Simulation summary

Crystal; Symmetry; System; Functional; Remark; Result; experiment
Ga2S3; Pbcn, orthorhombic; -; GGA-PBEsol; without LO-TO splitting; highest zone-center phonon 387 cm⁻¹; Ga2S3 (Cc): highest zone-centre phonon 411 cm⁻¹ (powder, infrared spectroscopy)
C6H4ClNO2; P1; at 4 GPa; r2SCAN+D3(BJ); -; lowest optical phonon at the zone centre (negative if imaginary) 95.91 cm⁻¹; -